Simulation summary

According to WC+SOC, NiAs-type NiTe (remark: doubtful) has an electronic density of states near the Fermi level (within about 0.2 eV) of 0.531 states/eV per atom.
At the SCAN level, ε-HfH2 shows an electronic density of states near the Fermi level (within about 0.2 eV) of 0.165 states/eV per atom and an average Fermi velocity of 5.282 10⁵ m/s.
According to GGA-PBE, the niobium molybdenum nitride NbMoN2 [Imm2] has an electronic density of states near the Fermi level (within about 0.2 eV) of 0.376 states/eV per atom and an average Fermi velocity of 4.742 10⁵ m/s.
According to r2SCAN meta-GGA, cubic Laves phase CaNi2 (constrained to the YNi2 lattice) has an electronic density of states near the Fermi level (within about 0.2 eV) of 0.765 states/eV per atom, a spin polarization near E_F of -18.88 % and a largest local magnetic moment (spin contribution) of 0.251 Bohr magnetons.
At the r2SCAN meta-GGA level, face-centered cubic Re shows an electronic density of states near the Fermi level (within about 0.2 eV) of 0.783 states/eV per atom, an average Fermi velocity of 7.759 10⁵ m/s, an arithmetic mean of the Voigt and Reuss shear moduli of 199.2 GPa, a Hill-averaged Young's modulus of 510.6 GPa, an elastic constant C11 of 589.5 GPa and an elastic constant C12 of 288.9 GPa. In experiments on Re (P63/mmc), the shear modulus is 178.8 GPa (single crystal, Hill average of measured single-crystal constants). In experiments on Re (hcp, P63/mmc), the Young's modulus is 460 GPa (293 K, in tension).
According to GGA-PBEsol, rock-salt ZrN [Fm-3m] (at 4 gigapascals) has an electronic density of states near the Fermi level (within about 0.2 eV) of 0.320 states/eV per atom, an average Fermi velocity of 10.51 10⁵ m/s, a ħω_p (directional average) of 9.020 eV and a directionally averaged resistivity–mean free path product of 6.515 10⁻¹⁶ Ω m². Measurements on ZrN (Fm-3m) find a plasma energy of 8.07 eV (film, 295 K, Drude-Lorentz fit to published optical spectra).
At the GGA-PBE level, Ba2N [R-3m] shows an electronic density of states near the Fermi level (within about 0.2 eV) of 0.619 states/eV per atom and an average Fermi velocity of 2.804 10⁵ m/s.
According to LAK, the titanium ruthenium nickel silicide TiRuNiSi2 [I-4m2] has an electronic density of states near the Fermi level (within about 0.2 eV) of 0.516 states/eV per atom.
According to GGA-PBE, the molybdenum boride MoB2 [P6/mmm] (constrained to the VB2 lattice) has an electronic density of states near the Fermi level (within about 0.2 eV) of 0.390 states/eV per atom and an average Fermi velocity of 7.697 10⁵ m/s.
According to r2SCAN meta-GGA, NbTiCN [P3m1] has an electronic density of states near the Fermi level (within about 0.2 eV) of 0.646 states/eV per atom and an average Fermi velocity of 2.474 10⁵ m/s.
At the PW91 level, the Ti-W-Al compound TiWAl6 [Cmmm] shows an electronic density of states near the Fermi level (within about 0.2 eV) of 0.241 states/eV per atom.
At the GGA-PBEsol level, IrCuAl4 [I422] shows an electronic density of states near the Fermi level (within about 0.2 eV) of 0.364 states/eV per atom, a ħω_p (directional average) of 5.684 eV, a ħω_p,ab of 6.047 eV, a c-axis Drude plasma frequency of 4.876 eV, a directionally averaged resistivity–mean free path product of 11.50 10⁻¹⁶ Ω m² and a ρ_0λ within the basal plane of 10.14 10⁻¹⁶ Ω m².
According to GGA-PBEsol, the tantalum tungsten molybdenum phosphide TaWMoP3 [P-6] has an electronic density of states near the Fermi level (within about 0.2 eV) of 0.321 states/eV per atom, an arithmetic mean of the Voigt and Reuss shear moduli of 142.6 GPa, a Hill-averaged Young's modulus of 356.2 GPa, an elastic constant C11 of 349.6 GPa, an elastic constant C12 of 132.3 GPa and an elastic constant C13 of 180.3 GPa.
At the GGA-PBEsol level, WC-type NbN [P-6m2] shows an electronic density of states near the Fermi level (within about 0.2 eV) of 0.118 states/eV per atom, a ħω_p (directional average) of 1.653 eV, a ħω_p,ab of 1.765 eV, a directionally averaged resistivity–mean free path product of 57.02 10⁻¹⁶ Ω m², a ρ_0λ within the basal plane of 50.99 10⁻¹⁶ Ω m² and a ρλ along the c-axis of 74.68 10⁻¹⁶ Ω m². Experimentally, NbN (Fm-3m) has a plasma energy of 10.6 eV (film, ellipsometry) and a plasma energy of 7.17 eV (film, 295 K, Drude-Lorentz fit to published optical spectra).
According to GGA-PBEsol, B2 CoAl [Pm-3m] (+0.8% equibiaxial strain in (001)) has an electronic density of states near the Fermi level (within about 0.2 eV) of 0.434 states/eV per atom, an average Fermi velocity of 3.157 10⁵ m/s, a ħω_p (directional average) of 3.985 eV, a ħω_p,ab of 4.008 eV, a c-axis Drude plasma frequency of 3.938 eV and a directionally averaged resistivity–mean free path product of 17.05 10⁻¹⁶ Ω m².
According to GGA-PBE, the tantalum vanadium nitride TaVN [P4/nmm] has an electronic density of states near the Fermi level (within about 0.2 eV) of 0.489 states/eV per atom.
At the r2SCAN meta-GGA level, the Ta-Mo compound TaMo3 [P4/mmm] (remark: doubtful) shows an electronic density of states near the Fermi level (within about 0.2 eV) of 0.479 states/eV per atom and an average Fermi velocity of 7.047 10⁵ m/s.
At the GGA-PBEsol level, fluorite-type NbH2 (+2.4% [001] uniaxial strain) shows an electronic density of states near the Fermi level (within about 0.2 eV) of 0.330 states/eV per atom, an average Fermi velocity of 5.439 10⁵ m/s, a ħω_p (directional average) of 5.981 eV, a ħω_p,ab of 5.829 eV, a c-axis Drude plasma frequency of 6.273 eV and a directionally averaged resistivity–mean free path product of 8.122 10⁻¹⁶ Ω m².
According to revPBE, the zirconium titanium niobium nitride ZrTiNb2N4 [I-4m2] has an electronic density of states near the Fermi level (within about 0.2 eV) of 0.458 states/eV per atom.
At the GGA-PBEsol level, the lithium copper arsenide Li2CuAs [P63/mmc] shows an electronic density of states near the Fermi level (within about 0.2 eV) of 0.084 states/eV per atom, an arithmetic mean of the Voigt and Reuss shear moduli of 41.03 GPa, a Hill-averaged Young's modulus of 99.47 GPa, an elastic constant C11 of 159.1 GPa, an elastic constant C12 of 49.84 GPa and an elastic constant C13 of 12.04 GPa.
At the GGA-PBEsol level, CaNi2As2 [I4/mmm] shows an electronic density of states near the Fermi level (within about 0.2 eV) of 0.488 states/eV per atom.
At the GGA-PBEsol level, the vanadium carbide V2C [P-3m1] (constrained to the Nb2C lattice) shows an electronic density of states near the Fermi level (within about 0.2 eV) of 0.840 states/eV per atom, an average Fermi velocity of 1.864 10⁵ m/s, a ħω_p (directional average) of 2.282 eV, a ħω_p,ab of 2.382 eV, a c-axis Drude plasma frequency of 2.068 eV and a directionally averaged resistivity–mean free path product of 20.94 10⁻¹⁶ Ω m².
According to r2SCAN meta-GGA, Ru3Mo [Pm-3m] has an electronic density of states near the Fermi level (within about 0.2 eV) of 0.851 states/eV per atom.
According to GGA-PBEsol, rock-salt LaSe [Fm-3m] has an electronic density of states near the Fermi level (within about 0.2 eV) of 0.599 states/eV per atom, an average Fermi velocity of 6.827 10⁵ m/s, a ħω_p (directional average) of 5.502 eV and a directionally averaged resistivity–mean free path product of 11.73 10⁻¹⁶ Ω m².